Simulation summary

PBEsol predicts that TaWN (P3m1) (on the lattice of TaWC) has an electronic density of states near the Fermi level (within about 0.2 eV) of 0.598 states/eV per atom and an average Fermi velocity of 6.052 10⁵ m/s.

PBEsol predicts that RuCuAl2 (P4/mmm) (-3% biaxial strain in the (100) plane) has an electronic density of states near the Fermi level (within about 0.2 eV) of 0.289 states/eV per atom, an average Fermi velocity of 6.807 10⁵ m/s, a strain energy Es of 18.80 meV/atom and a half-trace of the in-plane stress tensor (compression negative) of -8.144 GPa.

PBEsol predicts that Heusler Ni2MgIn (Fm-3m) has a calculated band gap of 0.00 eV.

vdW-DF-C09 gives the strontium mercury chloride SrHgCl3 (R3c) (remark: without LO-TO splitting) a top zone-centre optical mode of 200 1/cm.

LDA gives Al2 Si1 (I4/mmm) (remark: doubtful) an average Fermi velocity of 12.31 10⁵ m/s.

PET-OMat-S (machine-learned potential) gives Ag3 Br2 Cl1 (P-6m2) a volume per atom of 24.3 Å^3/atom.

PBEsol predicts that Fe3PdNi2 intermetallic (C2/m) ((001) plane strained biaxially by +2%, remaining dimensions unchanged) has a magnetic moment per atom of 1.61 μB per atom.

HSE06 gives a two-dimensional crystal of zirconium titanium selenide Zr2TiSe6 (remark: doubtful: the step to a band edge, which was taken from another method's bands, may not hold here) an electron affinity (EA) of 5.03 eV.

PET-OMat-S (machine-learned potential) predicts that Ge2 Mo1 Ni3 Si2 (Pm) (remark: without LO-TO splitting) has a top zone-centre optical mode of 375 1/cm.

PBEsol gives La2GaAlS6 (P4/mmm) (remark: doubtful) an electronic density of states near the Fermi level (within about 0.2 eV) of 0.160 states/eV per atom.

PBEsol gives MnFe2Ni9 intermetallic (Cmmm) (ε_biax = -0.8% in the (001) plane) a volume per atom of 10.6 Å^3/atom.

PBEsol gives the platinum silicide PtSi (Pm-3m) a formation enthalpy of -0.29 eV/atom. When PtSi (Pnma) is measured, the formation enthalpy is -120 kJ/mol, or -0.62 eV/atom (298.15 K).

CHGNet 0.3.0 (machine-learned potential) gives alpha-cristobalite SiO2 (P41212) a volume per atom of 15.5 Å^3/atom. When it is measured, the volume is 14.40 Å³/atom (338 K, diffraction).

PBE predicts that the iridium palladium nickel silicide IrPdNi6Si8 (Pm) (remark: doubtful: it includes the strain energy of another functional's geometry) has a formation enthalpy of -0.50 eV/atom.

PBEsol gives Al3 B3 N8 Sc2 (Pm) a reciprocal of the direction-averaged inverse hole effective mass of 1.352 m0.

PBEsol+U predicts that CuSeO4 (Cmcm) (+1.5% uniaxial strain along [100]) has a magnetic moment per atom of 0.17 μB per atom.

PBEsol predicts that the niobium titanium silicide NbTiSi4 (Amm2) has an electronic density of states near the Fermi level (within about 0.2 eV) of 0.414 states/eV per atom.

PBE predicts that the nickel gallium phosphide Ni5Ga2P (Pbam) has a cell length a of 5.053 angstrom, a b of 9.663 angstrom and a c lattice constant of 3.816 angstrom.

PBEsol gives D022 VNi3 (uniaxial strain ε = +1% along [001]) a cell length a of 3.468 angstrom, a c lattice constant of 7.181 angstrom, a crystal density of 8.729 g/cm³, a mean nearest-neighbor separation of 2.452 angstrom, a shortest Ni nearest-neighbour distance of 2.452 angstrom and a largest Ni–ligand distance in the first coordination shell of 2.496 angstrom. When unstrained VNi3 (D022, I4/mmm) is measured, a = 3.542, c = 7.173 Å.

PBEsol predicts that TaMo2B6 (P6/mmm) (+3% shear strain between [11-20] and [1-100]) (remark: doubtful) has a strain energy Es of 5.010 meV/atom.

LAK gives the scandium gallium aluminum arsenide ScGaAl2As4 (I4/mmm) an electronic density of states near the Fermi level (within about 0.2 eV) of 0.314 states/eV per atom.

PBEsol predicts that VN (P63mc) (at 8 GPa) has an electronic density of states near the Fermi level (within about 0.2 eV) of 0.431 states/eV per atom and an average Fermi velocity of 2.314 10⁵ m/s.

PBE predicts that FePtNi6 (P4/mmm) has a magnetic moment per atom of 0.86 μB per atom.

TPSS gives the rubidium copper aluminum nitride RbCuAlN2 (P-4m2) a magnetic moment per atom of 0.17 μB per atom.

PBE0@PBE predicts that the magnesium gallium oxide MgGa2O4 (R3m) has a calculated band gap of 5.03 eV.

SevenNet-l3i5 (machine-learned potential) gives the silver lead arsenide AgPbAs (P42/mmc) (at p = 6 GPa) (remark: without LO-TO splitting) a top zone-centre optical mode of 268 1/cm.

PBEsol gives γ-MgH2 (Pbcn) a ΔE relative to the rutile structure of -2.08 meV/atom.

GW (G0W0@PBE) gives lithium niobite (LiNbO2) (at p = 4.5 GPa) a calculated band gap of 2.48 eV.

PBEsol predicts that As1 Ba1 Cd2 P1 (P4mm) has a formation enthalpy of -0.50 eV/atom.

PBEsol gives LaZnSn (Ima2) a calculated band gap of 0.00 eV.

PBEsol gives the magnesium cadmium zinc oxide Mg2CdZnO4 (C2/m) (remark: without LO-TO splitting) a top zone-centre optical mode of 538 1/cm.

PBEsol gives Al1 As1 Ga1 Sb1 (Pmm2) a bulk modulus B0 of 60 GPa.